{"formula": "Li2CuN", "sg": "P3m1", "case": "+4.5% uniaxial strain along [11-20], other dimensions held", "xc": "PBEsol", "density of states N(E) averaged over approximately E_F ± 0.2 eV [states/eV per atom]": 0.093, "strain-induced change in total energy [meV atom⁻¹]": 6.844, "uniaxial tensile stress (negative in compression) [GPa]": 4.776}
{"formula": "GaTe", "sg": "R3m", "xc": "PET-OMat-S (machine-learned potential)", "remark": "doubtful: it includes the strain energy of another functional's geometry", "formation energy [eV/atom]": -0.4, "expt.": "GaTe (C2/m): formation enthalpy -78.8 kJ/mol, or -0.40835 eV/atom (298 K, calorimetry)"}
{"formula": "Ni2ZnO4", "sg": "I41/a", "xc": "PBE+U", "maximum local spin moment [μB]": 1.270}
{"formula": "BeF2", "sg": "P6222", "xc": "PBE", "remark": "without LO-TO splitting", "highest-frequency Γ mode without LO–TO splitting [cm⁻¹]": 847}
{"formula": "rocksalt TiC", "xc": "WC", "density of states N(E) averaged over approximately E_F ± 0.2 eV [states/eV per atom]": 0.150}
{"formula": "CdGa2S4", "sg": "Fd-3m", "case": "-2.4% uniaxial strain along [001]", "xc": "mBJ", "calculated band gap [eV]": 2.6, "expt.": "unstrained CdGa2S4 (I-4): band gap 3.44 eV"}
{"formula": "double perovskite CuSr2TeO6", "xc": "LAK", "maximum local spin moment [μB]": 0.711, "expt.": "ordered moment 0.69 μB (tetragonal double perovskite, powder, for Cu, 1.5 K, neutron diffraction)"}
{"formula": "InGaPSb", "sg": "Pmm2", "xc": "PBE", "calculated density [g cm⁻³]": 4.980, "average nearest-neighbor distance [Å]": 2.559, "lattice constant a [Å]": 4.254, "lattice constant b [Å]": 4.314, "c [Å]": 6.127, "⟨d_NN⟩ (In site, 4-fold coordination) [Å]": 2.705}
{"formula": "FeCuOTe", "sg": "P4/nmm", "case": "(001) in-plane biaxial strain of -1.2%", "xc": "rev-vdW-DF2", "lattice strain perpendicular to the (001) planes [%]": 0.280}
{"formula": "ZnLi", "sg": "Pm-3m", "xc": "PBEsol", "lattice constant a [Å]": 3.033, "calculated density [g cm⁻³]": 4.303, "average nearest-neighbor distance [Å]": 2.627}
{"formula": "CdPbS2", "sg": "R-3m", "case": "same cell size and shape as PbCdSe2", "xc": "HSE06", "calculated lowest direct band-gap energy E_dir [eV]": 1.654}
{"formula": "WSnSe4", "sg": "P2/m", "case": "under 4 GPa", "xc": "rev-vdW-DF2", "atomic volume [A^3/atom]": 22}
{"formula": "GaIn2As2Sb", "sg": "P3m1", "xc": "PET-OMAD-S (machine-learned potential)", "atomic volume [A^3/atom]": 28}
{"formula": "Ge3Si", "sg": "P3m1", "xc": "PW91", "atomic volume [A^3/atom]": 23}
{"formula": "TiO2", "sg": "P3121", "case": "+0.5% [11-20] uniaxial strain", "xc": "GFN1-xTB (tight binding)", "m_e* [mₑ]": 2.00, "expt.": "unstrained TiO2 (anatase, I41/amd): electron mass 1 m_e (approximate)"}
{"formula": "Hg2Sc3La3C2", "sg": "P-4m2", "xc": "PBEsol", "density of states N(E) averaged over approximately E_F ± 0.2 eV [states/eV per atom]": 0.779}
{"formula": "SnZnCu2O4", "sg": "P4mm", "xc": "LDA", "atomic volume [A^3/atom]": 13}
{"formula": "HfSr2GeO6", "sg": "Fm-3m", "xc": "MACE-MPA-0 (machine-learned potential)", "remark": "without LO-TO splitting", "highest-frequency Γ mode without LO–TO splitting [cm⁻¹]": 778}
{"formula": "Sn2CdCa", "sg": "P4/mmm", "xc": "optB88-vdW", "remark": "doubtful", "mean Fermi velocity ⟨v_F⟩ [10⁵ m/s]": 7.051}
{"formula": "WGeO4", "sg": "Pnna", "xc": "PBE", "calculated band gap [eV]": 1.4}
{"formula": "InAl3N4", "sg": "P3m1", "case": "at 5 GPa", "xc": "PBEsol", "static dielectric constant κ": 9}
{"formula": "CdI2-type CoBr2", "case": "NM calculation", "xc": "LDA+U", "remark": "doubtful: the run may have ended in a false, metastable or unconverged electronic or spin state", "energy difference ΔE relative to the calculation started from ferromagnetic (FM) order [meV per Co atom]": 289.9}
{"formula": "NbTi3O8", "sg": "P2/m", "xc": "PBEsol", "remark": "doubtful", "density of states N(E) averaged over approximately E_F ± 0.4 eV [states/eV per atom]": 0.324}
{"formula": "Hg", "sg": "P6/mmm", "case": "-1.6% [0001] uniaxial strain", "xc": "PBE+D3", "atomic volume [A^3/atom]": 28, "expt.": "unstrained Hg (P21/c): volume 45.13 Å³/atom (diffraction)"}
{"formula": "Al3Cu3Ag2", "sg": "C2/m", "case": "under 4 GPa", "xc": "r²SCAN", "atomic volume [A^3/atom]": 14}
{"formula": "cryolite-type LuNa3F6", "xc": "PBEsol", "m_e* [mₑ]": 0.55}
{"formula": "AlGaInP3", "sg": "P3m1", "xc": "PBEsol", "transverse wave speed c_T in a polycrystalline solid [km s⁻¹]": 3.291, "Θ_D (elastic) [K]": 389.8}
{"formula": "Sn2SSe", "sg": "P4/mmm", "case": "-0.8% [100] uniaxial strain", "xc": "PBE", "strain-induced change in total energy [meV atom⁻¹]": 0.319, "uniaxial tensile stress (negative in compression) [GPa]": -0.480}
{"formula": "Ti3Lu4O12", "sg": "R-3", "case": "(0001) in-plane biaxial strain of -1%", "xc": "r²SCAN", "lattice constant a [Å]": 5.327, "c [Å]": 25.63, "calculated density [g cm⁻³]": 8.189, "average nearest-neighbor distance [Å]": 1.986, "shortest Ti–X distance (X in the first shell) [Å]": 1.919, "maximum first-shell bond length around titanium [Å]": 2.002}
{"formula": "WNbS3Se", "sg": "P3m1", "case": "(0001) in-plane biaxial strain of -2.4%", "xc": "GFN1-xTB (tight binding)", "atomic volume [A^3/atom]": 16}
{"formula": "SrGa2Se4", "sg": "Cccm", "xc": "rSCAN", "remark": "doubtful", "harmonic mean of the directional hole effective masses [mₑ]": 0.691}
{"formula": "Pd4SiGe3", "sg": "Pm", "case": "under 10 GPa", "xc": "PBEsol", "atomic volume [A^3/atom]": 15}